First-principles data

In the lab, GeTe (R3m) shows a bulk modulus of 35 GPa (synchrotron powder XRD in a diamond anvil cell). When cubic GeTe (space group Fm-3m) is calculated with PET-OMat-S (machine-learned potential), the bulk modulus is 36 GPa.

When C5 Hf4 W1 (space group #166) is calculated with MACE-MPA-0 (machine-learned potential), the bulk modulus is 312 GPa.

When ZrSiO4 (zircon, I41/amd) is measured, the bulk modulus is 234 GPa (single crystal, 298 K, assumed K' of 4; data considered anomalous, high-pressure X-ray diffraction). We ran DFT (PBE) on ZrSiO4 (space group Cmmm) and found that its bulk modulus is 231 GPa.

We ran rigid-ion Morse (force field) on ordered Mg₀.₂Zn₀.₈O (space group #186) and found that its bulk modulus is 144 GPa.

When KCl (Fm-3m) is measured, the bulk modulus is 17.4 GPa (NaCl structure, 298 K, adiabatic). We ran PBE+D3 on sylvite (KCl) and found that its bulk modulus is 15 GPa.

We ran SevenNet-0 (machine-learned potential) on O5 Sc2 Zn2 (space group #194) and found that its bulk modulus is 143 GPa.

When Bi2 Sb1 (space group #12) is calculated with MACE-MPA-0 (machine-learned potential), the bulk modulus is 31 GPa.

We ran SevenNet-0 (machine-learned potential) on C3 Nb1 Ta1 Ti1 (space group #164) (ordered, space group P3̄m1, 33% unlike pairs) and found that its bulk modulus is 279 GPa.

We ran PET-OMat-S (machine-learned potential) on Ru1 Si2 (space group #225) and found that its bulk modulus is 168 GPa.

We ran PET-OMat-S+D3(BJ) (machine-learned potential) on B3 In4 P7 (space group #8) and found that its bulk modulus is 91 GPa.

When Mg2 S3 Se1 Zn2 (space group #156) is calculated with DFT (PBEsol), the bulk modulus is 64 GPa.

We ran DFT-LDA on Al1 Cd1 F1 S2 (space group #123) and found that its bulk modulus is 107 GPa.

When Al1 Th1 (space group #63) is calculated with PET-OMat-S (machine-learned potential), the bulk modulus is 69 GPa.

We ran rev-vdW-DF2 on ordered W₀.₅Mo₀.₅Te₂ (space group #187) and found that its bulk modulus is 40 GPa.

We ran DFT (PBE) on full-Heusler TaFe2Al (space group Fm-3m) and found that its bulk modulus is 222 GPa.

When pyrite-type RuTe₂ is calculated with DFT (PBE), the bulk modulus is 114 GPa.

We ran PET-OMat-S (machine-learned potential) on In1 Mg10 Pb1 (space group #189) and found that its bulk modulus is 34 GPa.

When C2 Hf1 N3 Ti4 (space group #44) is calculated with PET-OMat-S (machine-learned potential), the bulk modulus is 254 GPa.

We ran DFT (PBEsol) on Cd1 Li1 Pt1 Sn1 (space group #216) and found that its bulk modulus is 100 GPa.

In the lab, Ir (Fm-3m) shows a bulk modulus of 355 GPa. When fcc Ir (space group Fm-3m) is calculated with WC, the bulk modulus is 380 GPa.

We ran DFT (PBEsol) on Be1 S4 Zn3 (space group #156) and found that its bulk modulus is 82 GPa.

When Ag1 Ni1 (space group #166) is calculated with DFT-LDA, the bulk modulus is 186 GPa.

Experimentally, CrN (Fm-3m) has a bulk modulus of 257 GPa (powder, 300 K, synchrotron X-ray diffraction in a large-volume press). When B1 CrN is calculated with PET-OMat-S (machine-learned potential) (remark: not the ground state), the bulk modulus is 201 GPa.

When Ge2 Sb1 Ta1 (space group #160) is calculated with PET-OMat-S (machine-learned potential) (remark: doubtful: it relaxed to a cell whose proportions differ from the given one's by over 8%), the bulk modulus is 63 GPa.

Experimentally, AgBr (Fm-3m) has a bulk modulus of 40.6 GPa (rock salt, single crystal, from stiffness constants). We ran DFT (PBEsol) on rock-salt AgBr (space group #225) and found that its bulk modulus is 52 GPa.

We ran DFT (PBEsol) on Al1 As1 Ga1 P3 (space group #156) and found that its bulk modulus is 68 GPa.

When Co4GeSi3 (space group P21) is calculated with SevenNet-l3i5 (machine-learned potential), the bulk modulus is 195 GPa.

We ran CHGNet 0.3.0 (machine-learned potential) on Bi1 Y1 (space group #225) (fixed YSb cell) and found that its bulk modulus is 77 GPa.

When Ir2GeSi (space group Pmn21) is calculated with PET-OMat-S (machine-learned potential), the bulk modulus is 190 GPa.

When ordered In₀.₇₅Ga₀.₂₅Sb (space group #215) is calculated with DFT (PBE), the bulk modulus is 38 GPa.

When C1 Mo1 N2 Ti2 (space group #44) is calculated with PET-MAD-S 1.6 (machine-learned potential), the bulk modulus is 266 GPa.

We ran PET-OMat-S (machine-learned potential) on Ag2 Ga1 In1 Te4 (space group #39) and found that its bulk modulus is 36 GPa.